First-principles data

Crystal & Space group & Case & Method & Remark & Result & measured \\
\hline
ordered InSe₀.₇₅S₀.₂₅ & P3m1 & P3m1 site ordering, fraction of unlike pairs = 0% & PBE+D3(BJ) & - & mean atomic volume 28.4 A^3/atom & - \\
ordered Ga₀.₇₅Al₀.₂₅ & I4/mmm & - & DFT (PBE) & without LO-TO splitting & highest Γ-point phonon frequency 193 1/cm & - \\
TiSn₂SiO₈ & P-1 & - & HSE06 hybrid DFT & - & calculated E_gap 3.61 eV & - \\
InAlPSb & P3m1 & - & DFT (PBEsol) & - & formation enthalpy -0.12 eV/atom & - \\
moissanite-6H (silicon carbide) & - & input structure in space group P63mc & revPBE & - & Hill-averaged shear modulus GH 189.0 GPa; Young's modulus (Voigt–Reuss–Hill average) 436.5 GPa; elastic stiffness constant C11 485.2 GPa; elastic stiffness constant C12 101.2 GPa; elastic stiffness constant C13 47.95 GPa & shear modulus 195 GPa (α (mainly 6H), ceramic, hot-pressed, Al-based sintering aid, ultrasonic wave speeds), Young's modulus 450 GPa (α (6H)), C11 502 GPa (6H, single crystal), C12 92 GPa (6H, 70 to 300 K), C13 52 GPa (6-layer polytype, single crystal, 300 K) \\
ordered Si₁.₅Ge₀.₅C & Cc & +2.4% biaxial strain parallel to (001) & PW91 & - & calculated minimum direct band gap 0.263 eV & - \\
VZrS₄ & P2/m & - & PBE+D3(BJ) & - & total magnetic moment per atom 0.17 μB per atom & - \\
Si2N2O & Imm2 & - & PBE+U & doubtful & hole conductivity effective mass (directional harmonic mean) 2.181 m₀ & - \\
NbW3Se8 & P-6m2 & - & PBE+D3(BJ) & - & formation enthalpy -0.63 eV/atom & - \\
CoAl₅ & P2/m & - & PET-OMat-S (machine-learned potential) & - & mean atomic volume 14.7 A^3/atom & - \\
TiW₂MoS₈ & P3m1 & +3% uniaxial strain parallel to [11-20] & PBE+D3(BJ) & - & electronic density of states near the Fermi level (within about 0.4 eV) 0.137 states/eV per atom; strain energy 8.948 meV atom⁻¹; applied uniaxial stress (σ > 0 for tension) 5.443 GPa & - \\
ordered Mg₀.₃₇₅Zn₀.₆₂₅O & P3m1 & -1% biaxial strain parallel to (11-20) & DFT (PBEsol) & - & conduction-band effective mass 0.24 m₀ & - \\
ZrNi₇Si₈ & Cmmm & - & PET-OMat-S (machine-learned potential) & - & formation enthalpy -0.32 eV/atom & - \\
TaSiC₂ & P6₃mc & - & DFT (PBEsol) & - & mean atomic volume 12.1 A^3/atom & - \\
ordered Ta₀.₅Nb₀.₅N & P-6m2 & - & DFT (PBEsol) & - & bulk modulus 353 GPa & - \\
vacancy-ordered double perovskite cesium tellurium chloride & - & -1.6% uniaxial strain parallel to [110] & HSE06 hybrid DFT & - & calculated E_gap 3.56 eV & unstrained Cs2TeCl6 (Fm-3m): optical gap 2.51 eV (powder, optical absorption edge) \\
ordered Ge₀.₃Si₀.₇ & Imm2 & +1.5% biaxial strain parallel to (001) & PET-OMAD-S (machine-learned potential) & - & mean atomic volume 21.0 A^3/atom & - \\
hexagonal boron nitride & - & - & revPBE & - & conduction-band effective mass 0.52 m₀ & - \\
ordered W₀.₅Mo₀.₅S₂ & P-6m2 & -2.4% biaxial strain parallel to (0001) & PBEsol+SOC & - & conduction-band effective mass 0.45 m₀ & - \\
rock-salt YN & Fm-3m & - & DFT (PBEsol) & without LO-TO splitting & highest Γ-point phonon frequency 185 1/cm & - \\
Li₂TaNbO₆ & R-3 & +1.5% biaxial strain parallel to (0001) & MACE-MPA-0 (machine-learned potential) & without LO-TO splitting & highest Γ-point phonon frequency 875 1/cm & - \\
Li₂NCl & P-6m2 & - & WC & doubtful: it includes the strain energy of another functional's geometry & formation enthalpy -1.07 eV/atom & - \\
YScPb & I4/mmm & - & DFT (PBEsol) & - & electronic density of states near the Fermi level (within about 0.2 eV) 1.334 states/eV per atom & - \\
ordered ZnS₀.₅Se₀.₅ & P-4m2 & (001) plane strained biaxially by +2.25%, remaining dimensions unchanged & r2SCAN meta-GGA & - & mean NN distance 2.409 Å; smallest first-neighbour distance of selenium 2.468 Å; longest center-to-vertex distance in the Se coordination polyhedron 2.468 Å & - \\